Computed values

Q: What does r²SCAN+D3(BJ) give for Hf$_4$S$_3$Se$_4$Te (P3m1, trigonal)?
A: The lattice constant a is 3.726 Å and the lattice constant c is 24.70 Å.

Q: What does HSE06 give for In substituting for Tl in TlHgGaF6 (P312) (25% In)?
A: The lattice constant a is 5.747 Å, the lattice constant c is 5.816 Å, the mean distance from the doped site to its 6 nearest neighbours is 2.831 Å and the change in volume per atom is -0.573 %.

Task: estimate the r2SCAN result for the point defect $\mathrm{P_{Se}}$ (site 1 of 3) in Sc$_4$SSe$_5$ (C2/m, monoclinic) (1 in 15).
Answer: lattice constant a 16.60 Å, lattice constant b 3.812 Å, lattice constant c 7.690 Å, mean distance from the doped site to its 4 nearest neighbours 2.627 Å and change in volume per atom -0.752 %

Q: What does r2SCAN give for the point defect $\mathrm{Rb_{Sr}}$ in Sr$_2$CrTaO$_6$ (I4/m, tetragonal) (1 in 8) (remark: not the ground state)?
A: The lattice constant a is 5.574 Å, the lattice constant c is 7.873 Å, the mean distance from the doped site to its 12 nearest neighbours is 2.860 Å and the change in volume per atom is -0.140 %.

Task: estimate the HSE06 result for F substituting for O in K4IrO4 (C2/m) (1 in 16).
Answer: lattice constant a 9.215 Å, lattice constant b 6.335 Å, lattice constant c 6.199 Å, mean distance from the doped site to its nearest neighbour 2.244 Å and change in volume per atom -0.333 %

Task: estimate the r2SCAN result for SrScPd2Al (I-4m2).
Answer: lattice constant a 4.293 Å, lattice constant c 11.80 Å, density 5.686 g/cm³, mean distance to the nearest neighbour 2.791 Å and shortest distance between two atoms 2.654 Å

Task: estimate the r2SCAN result for Ca$_2$Zn$_7$In (P$\bar{4}$m2, tetragonal) (remark: doubtful: the k-mesh, or the interpolation on it, may be too coarse).
Answer: lattice constant a 4.277 Å and lattice constant c 10.65 Å

Q: What does r2SCAN give for ScZr3N (Pm-3m)?
A: The lattice constant a is 4.566 Å.

Q: What does r2SCAN give for Ag substituting for Au in TiAu2Al (Fm-3m) (1 in 16)?
A: The lattice constant a is 6.413 Å, the mean distance from the doped site to its 8 nearest neighbours is 2.830 Å and the change in volume per atom is 0.058 %.

Task: estimate the r2SCAN result for Pd$_4$PtNiGe$_3$ (P1, triclinic).
Answer: lattice constant a 3.533 Å, lattice constant b 6.490 Å and lattice constant c 6.530 Å

Q: What does r2SCAN give for the point defect $\mathrm{Re_{Mn}}$ in L12 Mn$_3$Ge (Pm$\bar{3}$m, cubic) (1 in 24)?
A: The lattice constant a is 3.801 Å, the mean distance from the doped site to its 12 nearest neighbours is 2.685 Å and the change in volume per atom is 1.734 %.

Task: estimate the r2SCAN result for Sc2WBiO8 (Cmmm).
Answer: lattice constant a 6.712 Å, lattice constant b 6.867 Å, lattice constant c 6.519 Å, density 6.750 g/cm³, mean distance to the nearest neighbour 1.994 Å and shortest distance between two atoms 1.925 Å

Q: What does r2SCAN give for the point defect $\mathrm{Ir_{Co}}$ in L21 FeCo$_2$Ge (1 in 16)?
A: The lattice constant a is 5.736 Å, the mean distance from the doped site to its 8 nearest neighbours is 2.544 Å and the change in volume per atom is 1.701 %.

Q: What does r2SCAN give for the point defect $\mathrm{Pd_{Pt}}$ (site 1 of 2) in Pt$_4$Au$_3$ (R$\bar{3}$m, rhombohedral) (25% Pd)?
A: The lattice constant a is 2.821 Å, the lattice constant c is 49.26 Å, the mean distance from the doped site to its 12 nearest neighbours is 2.815 Å and the change in volume per atom is -0.238 %.

Q: What does HSE06 give for Ba$_2$WO$_5$ (Pnma, orthorhombic)?
A: The lattice constant a is 7.444 Å, the lattice constant b is 5.728 Å and the lattice constant c is 11.51 Å.
Experimentally, Ba2WO5 (Pnma) has a = 7.383, b = 5.714, c = 11.47 Å (single crystal, single-crystal X-ray diffraction, on the paper's own axes).

Task: estimate the r2SCAN result for the point defect $\mathrm{Ga_{In}}$ (site 6 of 8) in In$_2$AsSb (Cm, monoclinic) (1 in 24).
Answer: lattice constant a 7.736 Å, lattice constant b 4.467 Å, lattice constant c 29.32 Å, mean distance from the doped site to its 4 nearest neighbours 2.651 Å and change in volume per atom -0.859 %

Q: What does r2SCAN give for Y$_4$Au$_3$Al (Pmm2, orthorhombic)?
A: The lattice constant a is 3.775 Å, the lattice constant b is 4.570 Å and the lattice constant c is 11.17 Å.

Q: What does PBEsol give for La3Ni4Ga2 (C2/m)?
A: The lattice constant a is 10.09 Å, the lattice constant b is 4.179 Å, the lattice constant c is 8.150 Å, the density is 7.725 g/cm³, the mean distance to the nearest neighbour is 2.572 Å and the β of the conventional cell is 98.44 °.

Q: What does r2SCAN give for the point defect $\mathrm{In_{Zn}}$ (5-fold site) in Ca$_2$Pt$_4$Zn$_3$Sn (P$\bar{4}$m2, tetragonal) (1 in 12)?
A: The lattice constant a is 4.242 Å, the lattice constant c is 10.87 Å, the mean distance from the doped site to its 5 nearest neighbours is 2.641 Å and the change in volume per atom is 1.365 %.

Task: estimate the r2SCAN result for Mg$_2$ScZn (F$\bar{4}$3m, cubic).
Answer: lattice constant a 6.792 Å

Q: What does r2SCAN give for the point defect $\mathrm{Mn_{Ir}}$ in La$_2$IrPd (Fm$\bar{3}$m, cubic) (1 in 8)?
A: The lattice constant a is 7.270 Å, the mean distance from the doped site to its 8 nearest neighbours is 3.275 Å and the change in volume per atom is 1.360 %.

Task: estimate the r2SCAN result for MgGeP2 (P-4m2).
Answer: lattice constant a 3.847 Å and lattice constant c 5.918 Å

Task: estimate the PBEsol result for In$_3$S$_4$ (I4$_1$/amd, tetragonal).
Answer: lattice constant a 7.769 Å and lattice constant c 11.00 Å

Task: estimate the r²SCAN+D3(BJ) result for the point defect $\mathrm{Sn_{In}}$ (site 1 of 5) in In$_5$Ga$_3$Te$_2$Se$_6$ (P1, triclinic) (1 in 10).
Answer: lattice constant a 4.024 Å, lattice constant b 8.743 Å, lattice constant c 13.78 Å, mean distance from the doped site to its 4 nearest neighbours 2.748 Å and change in volume per atom 0.233 %

Task: estimate the r2SCAN result for Ti$_4$Pt$_3$ (R$\bar{3}$, rhombohedral).
Answer: lattice constant a 12.03 Å and lattice constant c 5.307 Å

Q: What does r2SCAN give for the point defect $\mathrm{Sr_{Ba}}$ in BaSi$_2$ (R$\bar{3}$m, rhombohedral) (1 in 8)?
A: The lattice constant a is 4.017 Å, the lattice constant c is 33.75 Å, the mean distance from the doped site to its 16 nearest neighbours is 3.678 Å and the change in volume per atom is -0.895 %.

Task: estimate the r2SCAN result for Ca substituting for Mg in Sr3Mg2Cu2As4 (P-3m1) (1 in 8).
Answer: lattice constant a 4.340 Å, lattice constant c 16.02 Å, mean distance from the doped site to its 4 nearest neighbours 2.768 Å and change in volume per atom 1.340 %

Task: estimate the r2SCAN result for In$_4$P$_2$AsSb (P3m1, trigonal).
Answer: lattice constant a 4.315 Å and lattice constant c 14.23 Å

Q: What does r2SCAN give for the point defect $\mathrm{Si_{Ga}}$ in CsGaSe$_2$ (C2/c, monoclinic) (1 in 8)?
A: The lattice constant a is 7.774 Å, the lattice constant b is 12.69 Å, the lattice constant c is 6.185 Å, the mean distance from the doped site to its 4 nearest neighbours is 2.416 Å and the change in volume per atom is 0.028 %.

Q: What does r2SCAN give for tantalum-site vanadium (site 1 of 2) in Ta$_4$Cr$_3$C$_7$ (R3, rhombohedral) (1 in 8)?
A: The lattice constant a is 8.146 Å, the lattice constant c is 7.521 Å, the mean distance from the doped site to its 6 nearest neighbours is 2.148 Å and the change in volume per atom is -1.619 %.

Task: estimate the r2SCAN result for the point defect $\mathrm{Y_{In}}$ in TlSe-type InGaTe$_2$ (1 in 8).
Answer: lattice constant a 8.379 Å, lattice constant c 6.829 Å, mean distance from the doped site to its 10 nearest neighbours 3.448 Å and change in volume per atom -3.210 %

Q: What does r2SCAN give for PtAgF6 (P-31c)?
A: The lattice constant a is 5.058 Å and the lattice constant c is 9.801 Å.